As3 In7 P2 Sb2 (space group R3m), +1.5% [0001] uniaxial strain, lateral dimensions fixed
functional: DFT (PBEsol)
E_strained − E_unstrained: 1.965 meV/atom
σ (uniaxial, tension positive): 1.451 GPa

Ga4AlP5 (space group I-4m2), at 4.5 GPa
functional: DFT (PBEsol)
remark: doubtful
real part of the complex refractive index at 193 nm: 1.182

P2 Sc3 Sn1 (space group P6₃/mmc)
functional: r2SCAN meta-GGA
bulk modulus B0: 86 GPa

Heusler MnCo2Si (space group Fm-3m), +2.4% biaxial strain in the (001) plane, other dimensions held
functional: r2SCAN meta-GGA
net spin moment: 1.25 μ_B/atom
experimental value: unstrained MnCo2Si (Fm-3m): saturation moment per atom = 1.225 μB

ordered In₀.₇₅Ga₀.₂₅Se (space group R3m)
functional: PET-MAD-S 1.6+D3(BJ) (machine-learned potential)
lowest Γ-point phonon frequency excluding acoustic modes (imaginary reported as negative): 18.78 cm-1

Cs6 F2 O8 S1 Te1 (space group F4̄3m), (111)-plane biaxial strain: +3%, cell clamped out of plane
functional: r2SCAN meta-GGA
remark: doubtful
reciprocal of the direction-averaged inverse hole effective mass: 5.019 m0

F4 H2 K3 Lu1 (space group C2/m)
functional: DFT (PBEsol)
remark: without LO-TO splitting
highest phonon wavenumber at q = 0 (without LO–TO splitting): 1205 cm-1

Cd1 Pt2 Sc1 (space group Fm3̄m)
functional: DFT (PBEsol)
calculated bandgap energy: 0.00 eV

Pb2Te3 (space group P1)
functional: r2SCAN meta-GGA
remark: doubtful
conduction-band effective mass: 0.37 m0

As6 Ba3 Hf1 Zr2 (space group C2/m)
functional: DFT (PBEsol)
heat of formation: -1.11 eV/atom

Ag1 Al3 Au2 Ca3 (space group P6̄2m)
functional: r2SCAN meta-GGA
remark: doubtful
DOS within ~0.2 eV of EF: 0.574 states/eV per atom

Co4 Hf3 V1 (space group P4/mmm), under biaxial strain of -2% in the (001) plane
functional: PBEsol+DMFT
largest long-lived d-shell local moment in the paramagnetic state: 0.529 μ_B
max. d-shell μ_inst: 1.950 μ_B
quasiparticle mass enhancement factor m*/mb: 1.679

B2 TiIr, at 12 GPa
functional: HSE06 hybrid DFT
remark: doubtful
average electron speed at the Fermi level: 7.200 10⁵ m/s

Co6 Fe1 Ga3 (space group P2₁/m), +3% [100] uniaxial strain, lateral dimensions fixed
functional: r2SCAN meta-GGA
net spin moment: 1.14 μ_B/atom

Li1 Mg1 Na1 Se4 Zr1 (space group P2/m), [100] axis strained uniaxially by -0.5%
functional: SCAN
conduction-band effective mass: 0.49 m0

V6RuCo (space group Pm-3)
functional: DFT (PBEsol)
heat of formation: -0.23 eV/atom